Calculated properties

1. Br3 Mg3 P1 in Pm: PBEsol Debye temperature (elastic) 179.5 K
2. Ga3 In1 P2 Sb2 in P3m1: WC calculated band-gap energy 0.00 eV
3. r-BN in R3m, [11-20] axis strained by +2%, remaining dimensions unchanged: HSE06 calculated band-gap energy 5.24 eV [experimental value: unstrained BN (3-layer polytype, R3m): optical gap 5.95 eV (8 K, micro-photoluminescence)]
4. Mo3 Pd1 in Pm-3n: PBEsol lowest zone-center optical phonon frequency (negative if imaginary) 111.3 cm-1
5. HfZrCGe in P-6m2: MACE-MPA-0 (machine-learned potential) C44 103.2 GPa, Poisson's ratio (Hill) 0.273, longitudinal acoustic velocity (polycrystalline average) 5.556 km/s, polycrystalline transverse sound velocity 3.107 km/s, Debye temperature (elastic) 406.7 K
6. Ga2 Ni2 Si1 in P-3m1: r2SCAN heat of formation -0.40 eV atom⁻¹
7. Cl2 O2 S1 in Fdd2, at 2 gigapascals: HSE06+D3 (remark: doubtful: it relaxed to a cell whose proportions differ from the given one's by over 8%) lowest zone-center optical phonon frequency (negative if imaginary) -39.10 cm-1
8. Mg1 P2 Sn1 in I-42d: HSE06 calculated E_g (direct) 2.120 eV
9. Cu1 Ta2 in I4/mmm, fixed Ta2Pt cell: HSE12s calculated band-gap energy 0.00 eV
10. Ba1 Ge1 Mn1 in P4/nmm, at 3 gigapascals: PBEsol net spin moment 0.79 Bohr magnetons per atom
11. Fr1 Lu1 Se2 in R-3m, (10-10) in-plane biaxial strain of -0.8%: PET-MAD-S 1.6 (machine-learned potential) elastic strain energy 0.918 meV atom⁻¹, direction-averaged in-plane stress σ_ip (positive for tension) -0.587 GPa
12. Ca1 Cl1 N1 Sr1 in P-3m1: LDA electron effective mass 0.69 m₀
13. PdPt3Se4 in C2/m: PBEsol DOS near E_F (about ±0.2 eV) 0.505 states/eV per atom
14. Al3 V2 in C2/m: PBEsol (remark: without LO-TO splitting) highest Γ-point phonon frequency 370 cm-1
15. MgO in Fm-3m, +4.5% shear strain between [001] and [110]: LDA elastic strain energy 8.810 meV atom⁻¹, shear stress σ_s 6.928 GPa
16. Cd5 Mg1 Te7 Zn1 in R3m: r2SCAN+rVV10 electron effective mass 0.12 m₀